DFT results

We ran PBEsol on ordered Ga$_{0.75}$Al$_{0.25}$As (space group Pm, no. 6) (+2% (001) biaxial strain) and found that its volume per atom is 23.7 Å^3/atom.

We ran r2SCAN on NbWO$_4$ (niobium tungsten oxide) (space group Pmn2$_1$, no. 31) (remark: doubtful: it includes the strain energy of another functional's geometry) and found that its ΔH$_f$ is -2.30 eV/atom.

When Pb$_2$SbVO$_6$ (space group Pmm2, no. 25) is calculated with MACE-MPA-0 (machine-learned potential), the lowest optical-branch frequency at the BZ center (negative for an imaginary mode) is 40.22 cm⁻¹.

When IrCuAs$_2$I$_2$ (space group P2$_1$/c, no. 14) (at a pressure of 8 GPa) is calculated with PBE+D3(BJ), the longest Ir–X distance (X = first-shell neighbor) is 2.559 Å and the relative volume variation is -8.344 %.

When ordered Sn$_{0.625}$Ge$_{0.375}$O (space group Cm, no. 8) is calculated with r²SCAN+rVV10, the electron band mass is 0.39 m_e.

When MnTaF$_6$ (manganese tantalum fluoride) (space group P4$_2$/mcm, no. 132) is calculated with PBE+U, the cell parameter a is 4.966 Å and the unit cell dimension c is 8.492 Å.

When Ga$_6$SbAs$_5$ (space group P3m1, no. 156) is calculated with MACE-MPA-0+D3(BJ) (machine-learned potential), the lowest optical-branch frequency at the BZ center (negative for an imaginary mode) is 33.43 cm⁻¹.

We ran PBEsol on WN (tungsten nitride) (space group P6$_3$mc, no. 186) (+4.5% (0001) biaxial strain) and found that its electronic density of states near the Fermi level (within about 0.2 eV) is 0.761 states/eV per atom, its mean carrier speed at the Fermi energy is 3.469 10⁵ m/s, its strain-induced change in total energy is 55.31 meV atom⁻¹ and its mean in-plane stress σ$_∥$ (positive = tensile) is 15.13 GPa.

We ran LDA on w-BN (space group P6$_3$mc, no. 186) (+3% strain along [0001], no Poisson relaxation) (remark: without LO-TO splitting) and found that its highest optical phonon frequency at Γ is 1112 cm⁻¹. When unstrained BN (hexagonal, AA' stacking, P63/mmc) is measured, the highest zone-centre phonon is 1367 cm⁻¹ (infrared spectroscopy).

We ran PBE+U on Cr$_3$NiP$_4$O$_{16}$ (space group Pm, no. 6) and found that its volume per atom is 11.3 Å^3/atom.

When ordered HgTe$_{0.25}$S$_{0.25}$Se$_{0.5}$ (space group Pm, no. 6) is calculated with PBEsol, the calculated VBM–CBM gap is 0.00 eV.

When HfZr$_2$N$_3$ (hafnium zirconium nitride) (space group I4/mmm, no. 139) is calculated with PW91, the electronic density of states near the Fermi level (within about 0.2 eV) is 0.318 states/eV per atom.

We ran PBEsol on defect chalcopyrite ZnGa2S4 (space group I-4) (+1% biaxial strain in the (001) plane) and found that its harmonic average of the effective mass of holes over crystal directions is 0.433 m_e, its strain-induced change in total energy is 0.724 meV atom⁻¹ and its mean in-plane stress σ$_∥$ (positive = tensile) is 0.657 GPa.

When HfNF (space group F$\bar{4}$3m, no. 216) is calculated with PBE (remark: doubtful), the harmonic average of the effective mass of holes over crystal directions is 1.318 m_e.

When a two-dimensional structure of InScSTe$_2$ (biaxial in-plane strain ε = -2%) is calculated with LDA, the strain-induced change in total energy is 8.399 meV atom⁻¹ and the mean normal membrane stress (tension positive) is -2.263 N/m.

We ran SCAN on V$_2$PtNiSi$_2$ (vanadium platinum nickel silicide) (space group R3m, no. 160) and found that its electronic density of states near the Fermi level (within about 0.2 eV) is 0.495 states/eV per atom, its spin polarization around the Fermi energy is 96.59 % and its highest spin moment of any atom is 1.671 μ_B.